According to LDA, double perovskite Cs2NaFeCl6 (Fm-3m) (remark: in its own antiferromagnetic order) has a net magnetic moment μ of 0.00 μB per atom.
According to r²SCAN+rVV10, GdRh2Si2 (I4/mmm) has a Gd spin moment of 7.14 μ_B.
According to r²SCAN+rVV10, chalcopyrite CdSnP2 has a cohesive energy of 3.14 eV atom⁻¹.
In the lab, LuVO4 (I41/amd) shows a = 7.027, c = 6.231 Å (295 K, powder XRD). At the BLYP level, zircon LuVO4 shows an a-axis length of 7.148 Å and a lattice constant c of 6.323 Å.
In experiments on TiS3 (P21/m), the volume is 18.12 Å³/atom (293 K, diffraction). At the r²SCAN+D4 level, TiS3 (P21/m) shows a cell volume per atom of 18.7 A^3/atom.
As measured, EuF2 (Fm-3m) has a C44 of 29.91 GPa (single crystal). At the revPBE level, EuF2 (Fm-3m) shows an elastic modulus C33 of 102 GPa, an elastic modulus C44 of 23.1 GPa and an elastic modulus C66 of 23.1 GPa.
In experiments on LiAlSi2O6 (C2/c), the bulk modulus is 144 GPa (spodumene HT-C2/c). According to vdW-DF3-opt2, LiAlSi2O6 (C2/c) has a K0 of 140 GPa.
At the r²SCAN+rVV10 level, thenardite (Na2SO4) (Fddd) shows a calculated direct band gap of 5.96 eV.
According to r²SCAN+rVV10, brucite (Mg(OH)2) has a highest phonon frequency as q → 0 including the nonanalytic term of 3817 cm^-1.
In the lab, La (P63/mmc) shows a bulk modulus of 28 GPa (293 K, adiabatic). According to revPBE+D3, dhcp La (P63/mmc) has a K0 of 26 GPa.
When CaGeO3 (Pnma) is measured, the bulk modulus is 194 GPa (orthorhombic perovskite, single crystal, high-pressure single-crystal X-ray diffraction). At the LDA level, CaGeO3 perovskite (Pnma) shows a K0 of 203 GPa.
Measurements on HgCr2Se4 (Fd-3m) find a band gap of 0.27 eV (4.2 K, optical absorption edge at liquid helium temperature). At the revPBE level, HgCr2Se4 (Fd-3m) shows a calculated electronic band gap of 0.00 eV.
Experiment gives Cs2HgSn3S8 (P212121) a band gap of 2.72 eV (orthorhombic). According to G₀W₀@r²SCAN, Cs2HgSn3S8 (P212121) (cell and ions relaxed in r2SCAN+rVV10) has a calculated direct band gap of 3.08 eV.
According to vdW-DF-cx, NaVSi2O6 (C2/c) has a net magnetic moment μ of 0.20 μB per atom.
In the lab, Ni3Si (Pm-3m) shows a = 3.504 Å (Cu3Au type). At the rev-vdW-DF2 level, Ni3Si (Pm-3m) shows an a-axis length of 3.491 Å.
In the lab, Cs2MgGe3Se8 (P212121) shows a band gap of 2.04 eV (orthorhombic). At the HSE06 with spin-orbit coupling level, Cs2MgGe3Se8 (P212121) (cell and ions relaxed in r2SCAN+rVV10) shows a calculated electronic band gap of 2.44 eV.
Measurements on CeS (Fm-3m) find a bulk modulus of 82 GPa. At the AM05 level, CeS (Fm-3m) shows a K0 of 97 GPa.
When LiMnPO4 (Pnma) is measured, a = 10.419, b = 6.088, c = 4.73 Å (150 K, four-circle X-ray diffraction, on the paper's own axes). According to PBE0, olivine LiMnPO4 has an a-axis length of 10.458 Å, a length of lattice vector b of 6.099 Å and a lattice constant c of 4.733 Å.
Experiment gives Sr2CaWO6 (P21/c) a band gap of 3.6 eV (powder, diffuse reflectance). At the B3LYP level, Sr2CaWO6 (P21/c) shows a calculated electronic band gap of 4.93 eV.
As measured, Mn2Mo3O8 (P63mc) has a volume of 11.50 Å³/atom (diffraction). According to PBEsol, Mn2Mo3O8 (P63mc) has a cell volume per atom of 11.1 A^3/atom.
Experiment gives MnO (Fm-3m) a volume of 10.97 Å³/atom (diffraction). At the vdW-DF3-opt2 level, manganosite (MnO) shows a cell volume per atom of 10.6 A^3/atom.
In experiments on Bi4Ge3O12 (I-43d), the refractive index is 2.149 (single crystal, at 480 nm). At the LDA level, eulytite-type Bi4Ge3O12 (remark: of the electrons alone, at long wavelengths) shows a RI of 2.17 and an optical anisotropy Δn of 0.000.
As measured, HfSi (Pnma) has a volume of 16.97 Å³/atom (diffraction). According to PBE, FeB-type HfSi has a cell volume per atom of 17.2 A^3/atom.
At the revPBE level, InTe (Fm-3m) (remark: the same as its TO mode, since it is a metal in this method) shows a zone-centre longitudinal optic mode frequency of 70.8 cm^-1.
In experiments on AgBr (Fm-3m), the formation enthalpy is -100.37 kJ/mol (298 K). According to PBE, rock-salt AgBr (Fm-3m) has a ΔHf of -0.32 eV atom⁻¹.
In experiments on Cu (Fm-3m), the longitudinal speed of sound is 5010 m/s (298 K, rolled), the transverse speed of sound is 2325 m/s, or 2.325 km/s (293 K) and the Debye temperature is 310 K (fcc, 298 K). At the AM05 level, fcc Cu shows a compressional wave velocity vp of 5.15 km s⁻¹, a transverse sound speed cT of 2.56 km s⁻¹ and a Debye temperature TD of 373 K.
When LiCdP (F-43m) is measured, a = 6.087 Å (experimental value quoted from Pearson's Handbook). At the r²SCAN+D3 level, Nowotny–Juza LiCdP shows an a-axis length of 6.045 Å.
Experimentally, Ni2NbSn (Fm-3m) has a = 6.162 Å (AlCu2Mn type, powder). At the PBE level, Ni2NbSn (Fm-3m) shows an a-axis length of 6.200 Å.
Measurements on LaPt2 (Fd-3m) find a = 7.781 Å (diffraction). At the r²SCAN0 level, C15 LaPt2 shows an a-axis length of 7.786 Å.
At the r²SCANh level, post-perovskite CaPtO3 shows a ΔHf of -1.79 eV atom⁻¹.
Experiment gives UO2 (Fm-3m) a formation enthalpy of -1085 kJ/mol (cubic, 298 K). According to HSE06+D3, fluorite UO2 has a ΔHf of -3.67 eV atom⁻¹.
When Tl3VS4 (I-43m) is measured, the optical gap is 1.8 eV (optical transmittance edge). At the CAM-B3LYP level, Tl3VS4 (I-43m) (cell and ions relaxed in r2SCAN+rVV10) shows a calculated electronic band gap of 5.44 eV.